Calculated properties

Sn₃Ge₈C [Pm] by DFT (LDA) → calculated energy band gap 0.00 eV
Ti₂HfCa₃O₉ [P-3m1] by DFT-PBEsol → m_e* 0.61 m0
GeSb2Te4, sheet by DFT-r2SCAN → valence band maximum below the vacuum level 5.03 eV
Ta2Nb2V2C5N [Pm], -1% biaxial strain in the (001) plane by DFT (LDA) → DOS near E_F (about ±0.4 eV) 0.484 states/eV per atom
4H-SiC, +1% uniaxial strain along [0001] by DFT-PBEsol → lowest optical phonon frequency at Γ (imaginary shown as negative) 188.5 cm⁻¹, orientationally averaged electronic relative permittivity ε_r,∞ 7.208 [measured: unstrained SiC (4-layer polytype, P63mc): electronic permittivity = 6.56 (in the basal plane, long-wavelength limit of Cauchy fit to measured indices)]
ZrTiInN [P-6m2], -2.25% biaxial strain in the (0001) plane by MACE-MPA-0 (machine-learned potential) → V/N 15.6 Å³ per atom
TaCrN2 [Imm2] by PET-OMat-S (machine-learned potential) → lowest optical phonon frequency at Γ (imaginary shown as negative) 239.4 cm⁻¹
Pd₅La [P6/mmm], +1.5% biaxial strain in the (0001) plane by SCAN (remark: doubtful) → E(ε) − E(0) 4.930 meV per atom
Mo₂WS₆ [Cm], +1.5% uniaxial strain along [010], other dimensions held by PBE+D3(BJ) → E(ε) − E(0) 2.617 meV per atom, uniaxial stress σ (positive in tension) 3.405 GPa
rock-salt NaF, -2% biaxial strain in the (001) plane by HSE06@PBE → calculated smallest valence-to-conduction band gap at the same k-point 8.932 eV [measured: unstrained NaF (Fm-3m): optical gap = 10.6 eV (lowest absorption peak)]
CuCo [R-3m] by EAM (force field) → B_0 140 GPa
ordered CdS₀.₈Se₀.₂ [Cm], +3% biaxial strain in the (010) plane by Stillinger-Weber (force field) → E(ε) − E(0) 18.06 meV per atom, average of the two in-plane principal stresses (tension taken as positive) 3.635 GPa
Hg5Se2Te3 [R3m], +2% biaxial strain in the (001) plane by SevenNet-l3i5 (machine-learned potential) → E(ε) − E(0) 5.742 meV per atom, average of the two in-plane principal stresses (tension taken as positive) 1.306 GPa
MoTaS₂Se₂, freestanding sheet by DFT-r2SCAN → DOS near E_F (about ±0.2 eV) 0.372 states/eV per atom
GaSe, freestanding sheet by DFT (LDA) → valence band maximum below the vacuum level 6.04 eV
Ni3Cu3Sn2 [Pm], -1% uniaxial strain along [100] by DFT-r2SCAN → V/N 13.1 Å³ per atom